Simulation summary

Formula, Symmetry, System, Functional, Remark, Result, measured
YSc2In3N6 (yttrium scandium indium nitride), "Pmmm, No. 47", "silicon dopant on a nitrogen site (next to 4 In and 2 Sc), substituted fraction x = 1/24", revPBE0, doubtful, computed maximum gap around the Fermi energy 0.969 eV; computed energy gap between occupied and unoccupied states 0.969 eV, -
Ga2Al2AsSb3, "Pmm2, No. 25", "neutral aluminum vacancy, 32 atoms per supercell, pure elements as reference", r2SCAN meta-GGA, -, formation energy E_f 3.12 eV, -
MgPt2Ni intermetallic, "I4/mmm, No. 139", -, EAM (force field), doubtful: it relaxed to a cell whose proportions differ from the given one's by over 8%, single-crystal elastic constant C44 64.33 GPa; ν (Hill average) 0.389; polycrystalline longitudinal elastic wave velocity v_l 4.306 km/s; polycrystalline transverse sound velocity 1.837 km/s; Debye temperature from elastic constants 251.4 K, -
WMoSeTe3, "Pm, No. 6", -, rev-vdW-DF2, -, formation energy from the elements -0.24 eV/atom, -
HfZrAg2, -, "(110) film, about 7 Å thick, with Lu for the outermost Zr", r2SCAN meta-GGA, -, work function φ 4.06 eV, -
AlTiNbO6 (aluminum titanium niobium oxide), "Cc, No. 9", "cadmium dopant on an aluminum site, substituted fraction x = 1/4", HSE06 hybrid DFT, -, computed maximum gap around the Fermi energy 2.748 eV; computed energy gap between occupied and unoccupied states 2.748 eV; total spin moment per cell 1 Bohr magnetons; largest local spin magnetic moment μ_spin 0.760 Bohr magnetons, -
ZrRhPdNi intermetallic, "Pmmm, No. 47", "iron dopant on a rhodium site, substituted fraction x = 1/8", N12, -, density of states N(E) averaged over approximately E_F ± 0.4 eV 0.779 states/eV per atom; electron spin polarization in an energy window around E_F -16.63 %; largest local spin magnetic moment μ_spin 2.347 Bohr magnetons, -
W2Fe3Si (tungsten iron silicide), "P6_3/mmc, No. 194", -, DFT (PBEsol), -, lattice parameter a 4.698 Å; lattice constant c 7.555 Å; density 12.96 g cm⁻³; avg. NN distance r_NN 2.444 Å; smallest interatomic separation 2.288 Å, -
Y2SiSe, "R-3m, No. 166", "(11-20) slab, 12.1 Å slab", HSE06 hybrid DFT, -, work function φ 3.78 eV, -
LaCN2F, "Cmcm, No. 63", "(1 0 0) slab, 7.7 Å slab", r2SCAN meta-GGA, -, computed lowest direct bandgap 3.585 eV, -
Li2ScMnSe4 (lithium scandium manganese selenide), "P2/m, No. 10", "neutral selenium vacancy (next to 3 Li, 2 Mn and 1 Sc), 32-atom supercell", r2SCAN+rVV10, -, density of states N(E) averaged over approximately E_F ± 0.4 eV 0.144 states/eV per atom; electron spin polarization in an energy window around E_F 99.35 %; total spin moment per cell 18 Bohr magnetons; largest local spin magnetic moment μ_spin 4.438 Bohr magnetons, -
Ru3NiAl6 intermetallic, "Amm2, No. 38", -, DFT-LDA, -, density of states N(E) averaged over approximately E_F ± 0.4 eV 0.341 states/eV per atom, -
TiMoSi (titanium molybdenum silicide), "P31m, No. 157", "hafnium dopant on a titanium site, substituted fraction x = 1/9", HSE06 hybrid DFT, -, density of states N(E) averaged over approximately E_F ± 0.4 eV 0.567 states/eV per atom, -
YIrSn intermetallic, "Pnma, No. 62", "(0 0 1) slab, 11.9 Å slab", DFT (PBEsol), -, density of states N(E) averaged over approximately E_F ± 0.2 eV 0.645 states/eV per atom, -
Y2TeSe, "P6_3/mmc, No. 194", "sulfur dopant on a selenium site, substituted fraction x = 1/8", DFT (PBEsol), -, substitution energy E_sub -0.60 eV, -
Ir5In2Sn5 intermetallic, "I4mm, No. 107", "neutral tin vacancy (site 1 of 2), 36 atoms per supercell, pure elements as reference", r2SCAN+SOC, -, formation energy E_f 3.06 eV, -
Cd2HgTe3 (cadmium mercury telluride), "P-4m2, No. 115", "neutral cadmium vacancy (site 2 of 3), 24-atom supercell", v2-sregTM, doubtful, total spin moment per cell 0.306 Bohr magnetons; largest local spin magnetic moment μ_spin 0.036 Bohr magnetons, -
TaV5W4, P4/mmm, -, DFT (PBEsol), -, atomic volume 14.4 Å³ per atom, -
Hf2CoGe2 (hafnium cobalt germanide), "P4/mbm, No. 127", -, r2SCAN meta-GGA, -, density of states N(E) averaged over approximately E_F ± 0.2 eV 0.469 states/eV per atom, -
magnesium zirconate, "R-3, No. 148", "(11-20) slab, 10.7 Å slab", DFT (PBEsol), -, electron affinity χ 2.87 eV, -
Y6RhZn5 intermetallic, "Cmmm, No. 65", -, MACE-MPA-0 (machine-learned potential), -, bulk modulus K 63 GPa, -
silver dimolybdate, "P-1, No. 2", "tungsten dopant on a molybdenum site (4-fold site), substituted fraction x = 1/8", SCAN+rVV10, doubtful: this method may have relaxed the cell to another structure than the given one, computed maximum gap around the Fermi energy 2.208 eV; computed energy gap between occupied and unoccupied states 2.208 eV, undoped Ag2Mo2O7 (P-1): band gap = 2.63 eV (diffuse reflectance)
VPtGa intermetallic, "I4mm, No. 107", -, r2SCAN+SOC, -, density of states N(E) averaged over approximately E_F ± 0.2 eV 0.749 states/eV per atom; Fermi-surface average of v_F 2.439 10⁵ m/s, -
IrCo2Ag intermetallic, "R-3m, No. 166", "(11-20) slab, 5.3 Å slab", DFT (PBEsol), -, specific surface energy 2.22 J m-2, -